Calculated properties

Calculations on C₃Cl₃N₃ (space group C2/c, no. 15) with r2SCAN+D4 yield an atomic volume of 17 A^3/atom. As measured, C3Cl3N3 (Pmmn) has a volume of 21.63 Å³/atom (diffraction).
With DFT-r2SCAN, we obtain for yttrium oxide (Y₅O₇) (space group C2/m, no. 12) (+3% uniaxial strain along [010]) an a-axis length of 10.92 Å, a length of lattice vector b of 3.353 Å, a cell parameter along the c axis of 9.463 Å, a D_calc of 5.549 g/cc, an average nearest-neighbor distance ⟨dNN⟩ of 2.274 Å and a distance from yttrium to the closest atom in its first coordination shell of 2.211 Å.
Calculations on In₂Ir₂PdTi₃Zn (space group Amm2, no. 38) with MACE-MPA-0 (machine-learned potential) yield a min. optical phonon freq. at Γ (imag. as negative) of 51.46 1/cm.
Calculations on AgAlO2 (space group Pna21) with DFT-r2SCAN yield a calculated E_gap of 1.2 eV. In experiments on AgAlO2 (Pna21), the band gap is 2.95 eV (powder).
With DFT-HSE06, we obtain for As₂GaInORb₂ (space group Cm, no. 8) (at 4 GPa) a calculated E_gap of 1.9 eV.
Calculations on magnesium gallium telluride (MgGa₂Te₄) (space group I422, no. 97) (at 6 GPa) with BEEF-vdW yield an atomic volume of 27 A^3/atom.
Calculations on Sc₂CoIn₈ intermetallic (space group P4/mmm, no. 123) with SG4 yield a DOS near EF (about ±0.4 eV) of 0.444 states/eV per atom.
Calculations on zirconium tin telluride (ZrSn₂Te₆) (space group P-3m1, no. 164) with r2SCAN+D3(BJ) yield a bulk modulus B0 of 27 GPa.
With r2SCAN+rVV10, we obtain for Br₆CdGe₂ (space group P-31m, no. 162) a D_calc of 4.670 g/cc, an average nearest-neighbor distance ⟨dNN⟩ of 2.797 Å, an a-axis length of 6.921 Å, a cell parameter along the c axis of 6.318 Å and a mean bond length between the Ge site and its 6 nearest neighbours of 2.814 Å.
With DFT-r2SCAN, we obtain for yttrium iridium oxide (Y₆IrO₁₂) (space group R-3, no. 148) (+4.5% uniaxial strain along [0001], other dimensions held) a net magnetization of 0.2 μB/atom.
With DFT-PBEsol, we obtain for ReCoIn intermetallic (space group I4mm, no. 107) an elastic stiffness constant C12 of 143.4 GPa, an elastic stiffness constant C13 of 153.7 GPa, an elastic stiffness constant C33 of 257.4 GPa, an elastic stiffness constant C44 of 67.15 GPa, a maximum local spin moment of 0.315 μB and a polycrystalline Poisson's ratio ν (Hill average) of 0.341.
Calculations on Al₆C₃N₂ (space group R-3m, no. 166) (at 3 GPa) with MACE-MPA-0 (machine-learned potential) yield an atomic volume of 11 A^3/atom. In the lab, Al6C3N2 (R-3m) at ambient pressure shows a volume of 11.08 Å³/atom (diffraction).
With DFT-r2SCAN, we obtain for Al₂As₃Ga₂N (space group P-4m2, no. 115) (+2.25% biaxial strain in the (001) plane) a median of the energy distribution of optical transitions of 4.769 eV, a strain energy per atom of 8.446 meV atom⁻¹ and an average of the two in-plane principal stresses (tension taken as positive) of 3.027 GPa.
With OFR2, we obtain for calcium ruthenium copper silicide (CaRuCuSi₂) (space group I-4m2, no. 119) (-1% biaxial strain in the (001) plane) an atomic volume of 16 A^3/atom.
Calculations on AgRbLi2Te2 (space group P4mm) with DFT-r2SCAN yield an atomic volume of 30 A^3/atom.
Calculations on TiRuNi₃Al₃ intermetallic (space group Amm2, no. 38) with DFT-r2SCAN yield an E_f of -0.7 eV/atom.
Calculations on AsGaIn₄N₄ (space group I-4m2, no. 119) with MACE-MPA-0 (machine-learned potential) yield a bulk modulus B0 of 96 GPa.
Calculations on H4MnSb3NS6 (space group R3) with DFT-HSE06 yield a D_calc of 3.443 g/cc, an average nearest-neighbor distance ⟨dNN⟩ of 1.956 Å, an a-axis length of 9.687 Å, a cell parameter along the c axis of 11.23 Å and a mean bond length between the Sb site and its 3 nearest neighbours of 2.458 Å.
Calculations on calcium iron nitride (CaFeN₃) (space group Cmcm, no. 63) with LAK yield a DOS near EF (about ±0.2 eV) of 0.598 states/eV per atom.
Calculations on V2NiAl2B2 (space group Cmmm) (-3% biaxial strain in the (001) plane) with MACE-MPA-0 (machine-learned potential) yield a strain energy per atom of 20.53 meV atom⁻¹ and an average of the two in-plane principal stresses (tension taken as positive) of -10.12 GPa.
Calculations on LaScO2Se (space group Cmcm) with DFT-HSE06 yield a calculated lowest direct bandgap of 3.224 eV.
With DFT-PBEsol, we obtain for TiPt6Ge6 (space group P6/mmm) an atomic volume of 16 A^3/atom.
With DFT-r2SCAN, we obtain for potassium thallium barium bromide (KTlBa₂Br₆) (space group R3, no. 146) an E_f of -2.2 eV/atom.
Calculations on FeCoPt₄Ni₄ intermetallic (space group P4mm, no. 99) with DFT-PBEsol yield an E_f of -0.1 eV/atom.
With DFT-PBEsol, we obtain for lithium silver chromium oxide (LiAgCrO₄) (space group I-4, no. 82) an electron band mass of 1.68 m0.
Calculations on TaCrIr6 (space group P4/mmm) with MACE-MPA-0 (machine-learned potential) yield an elastic stiffness constant C44 of 256.2 GPa, a polycrystalline Poisson's ratio ν (Hill average) of 0.242, an aggregate compressional wave velocity VP of 5.750 km/s, an aggregate shear-wave velocity VS of 3.355 km/s and a ΘD (elastic) of 452.6 K.
Calculations on CoNi5Al2 (space group I4/mmm) with DFT-PBEsol yield an atomic volume of 11 A^3/atom.
With SCAN+rVV10, we obtain for cesium tin sulfide (CsSnS₃) (space group P-1, no. 2) a calculated lowest direct bandgap of 2.153 eV. Measurements on it find a band gap of 2.44 eV (triclinic).
Calculations on tin cadmium sulfide (Sn₃CdS₄) (space group P-43m, no. 215) with DFT-r2SCAN yield a hole effective mass mh* harmonically averaged over directions of 0.632 m0 and a median of the energy distribution of optical transitions of 4.134 eV.
With r2SCAN+D3(BJ)-ATM, we obtain for C₆H₃F₃ (space group C2/c, no. 15) a calculated E_gap of 4.8 eV.
Calculations on Ag₈Pb intermetallic (space group I4/mmm, no. 139) with DFT-HSE06 yield an atomic volume of 19 A^3/atom.
With TM, we obtain for antimony tritelluride (Sb₂Te₃) (space group R-3c, no. 167) (+1% uniaxial strain along [1-100]) a strain energy per atom of -2.024 meV atom⁻¹ and a uniaxial stress (tension positive) of -0.152 GPa.